Cd6SnS3Se4 (Cm) by r2SCAN -> mean atomic volume 22.4 Å³/atom
cubic NbCoNiAl (F-43m) by SOGGA11 -> mean atomic volume 13.6 Å³/atom
cubic BeIn5O8 (F-43m) by MACE-MPA-0 (machine-learned potential) -> mean atomic volume 13.0 Å³/atom
triclinic C4H9NO2Se (P-1), uniaxial strain ε = -1% along [010] by r2SCAN+D3(BJ) -> mean atomic volume 8.8 Å³/atom
T′-type La-326 by MACE-MPA-0 (machine-learned potential) -> mean atomic volume 14.6 Å³/atom; vs observed: volume = 13.83 Å³/atom (298 K, diffraction)
cubic SiSe (silicon monoselenide) (F-43m) by BEEF-vdW -> mean atomic volume 29.5 Å³/atom
orthorhombic Co3Pd4Ni (Pmm2) by PBEsol -> mean atomic volume 12.7 Å³/atom
cubic V4SiSe8 (F-43m) by r2SCAN -> mean atomic volume 21.0 Å³/atom
tetragonal TiNb2Si2 (P4/mbm), (001) in-plane biaxial strain of -1.5% by PBEsol -> mean atomic volume 15.0 Å³/atom
Cd3Hg3Se5Te (P3m1) by r2SCAN -> mean atomic volume 30.3 Å³/atom
rhombohedral CaIn2 (R-3m) by PET-MAD-S 1.6 (machine-learned potential) -> mean atomic volume 28.8 Å³/atom
orthorhombic Pd2Sn (Cmc21) by PBEsol -> mean atomic volume 16.8 Å³/atom